| crystal | space group | case | functional | remark | result | experiment |
|---|---|---|---|---|---|---|
| NaScH4 | Cmcm, no. 63 | - | DFT-LDA | doubtful: it relaxed to a cell whose proportions differ from the given one's by over 8% | theoretical min. direct gap 0.808 eV | - |
| Ge2Si | P3m1 | -0.75% biaxial strain in the (0001) plane | DFT-LDA | - | E(ε) − E(0) 1.536 meV atom⁻¹; mean in-plane normal stress in the tension-positive convention -1.507 GPa | - |
| CoNiGe4 | R-3m | - | AM05 | - | density of states within about 0.2 eV of the Fermi energy 0.346 states/eV per atom | - |
| KLuO2 | P6_3/mmc, no. 194 | - | GGA-PBEsol | - | hole effective mass m_h* harmonically averaged over directions 1.210 mₑ | - |
| MgPbF6 | Fm-3m, no. 225 | - | mBEEF | doubtful | hole effective mass m_h* harmonically averaged over directions 3.115 mₑ | - |
| ZrPd | P4/nmm, no. 129 | - | PBEsol+SOC | doubtful | mean Fermi speed 3.046 10⁵ m/s | - |
| RuGa2 | Fddd, no. 70 | - | HSE | - | theoretical min. direct gap 1.518 eV | - |
| BaMoO4 | Cmcm, no. 63 | at the lattice parameters of SrMoO4 | DD-PBE0 | - | theoretical min. direct gap 6.381 eV | BaMoO4 (I41/a): optical gap = 4.43 eV (at an unstated temperature, by optical absorption, on a single crystal) |